Simulation summary

| Compound | Symmetry | System | Functional | Remark | Result | lab value |
|---|---|---|---|---|---|---|
| hexagonal ZrO | P-62m | - | r²SCAN-L | - | V/N 12.9 Å³ per atom | ZrO (Fm-3m): volume = 12.33 Å³/atom (diffraction) |
| monoclinic ZrSSe | P21/m, #11 | - | DD-r²SCANH | - | theoretical direct band gap 1.644 eV | - |
| monoclinic Pb4S2SeTe | Cm, #8 | - | MS0 | doubtful: it includes the strain energy of another functional's geometry | formation energy from the elements -0.44 eV per atom | - |
| monoclinic Rb2TlInBr4 | P2/m, #10 | - | rMS-RPBEl | - | V/N 43.9 Å³ per atom | - |
| tetragonal ordered V2Si0.25Ge0.75 | P422, #89 | on the lattice of Mo8SiGe3 | TM | doubtful: the cell isn't fully relaxed | mean density of states in a window of roughly ±0.4 eV centred on EF 1.123 states/eV per atom | - |
| monoclinic In3NPSb | Cm, #8 | - | WC | - | mean density of states in a window of roughly ±0.4 eV centred on EF 0.192 states/eV per atom | - |
| AgIn3As2Te2 | P-4m2 | - | GGA-PBEsol | - | elastic stiffness c44 24.08 GPa; Poisson's ratio from the Hill-averaged bulk and shear moduli 0.335; aggregate compressional wave velocity VP 3.572 km/s; transverse acoustic velocity vT in polycrystalline form 1.778 km/s; θD^el 190.0 K | - |
| In4AlAs2NSb2 | Cm | - | r²SCAN | - | V/N 26.0 Å³ per atom | - |